First-principles data

DFT-r2SCAN run on antiperovskite Ca₃AuN finished: atomic volume = 22.2 Å³ per atom [measured: volume = 22.42 Å³/atom (diffraction)]
DFT-r2SCAN run on Zr6CO (space group R32) finished: enthalpy of formation = -0.99 eV atom⁻¹
RPBE run on Pd₃Sn₂Sb (space group Cmcm, No. 63), (010) surface finished: vacuum work function = 4.19 eV
r2SCAN+rVV10 run on zinc blende mercury(II) selenide (space group F4̄3m, No. 216) finished: calculated density = 8.00 g/cc, cohesion energy = 1.95 eV atom⁻¹, D(EF) = 0.007 per eV per atom [measured: density = 8.266 g/cm³ (tiemannite), cohesive energy = 1.82 eV per atom (298 K)]
DFT-r2SCAN run on TeSO4 (space group Cc) finished: enthalpy of formation = -1.05 eV atom⁻¹
DFT-r2SCAN run on ZrGaGe (space group Cmcm, No. 63) finished: total magnetic moment per atom = 0.00 μB per atom
DFT-PBEsol run on Bi4InTe7 (space group P-3m1) finished: atomic volume = 32.8 Å³ per atom
r2SCAN+rVV10 run on ScIr₃B (space group Pm3̄m, No. 221) finished: shear elastic modulus = 136 GPa, Young's modulus of elasticity = 349 GPa
r2SCAN+rVV10 run on Ir2S7 (space group Pmmn) finished: total magnetic moment per atom = 0.00 μB per atom
DFT-r2SCAN run on LiAlSe2 (space group I-42d) finished: bulk elastic modulus = 41 GPa
DFT-r2SCAN run on Cs₂SnGe₃O₉ (space group P6₃/m, No. 176), (101̄0) surface (remark: may be polar) finished: surface energy = 1.34 J/m2
DFT-r2SCAN run on Hf₆C₅ (space group C2/m, No. 12) finished: shear elastic modulus = 166 GPa, Young's modulus of elasticity = 394 GPa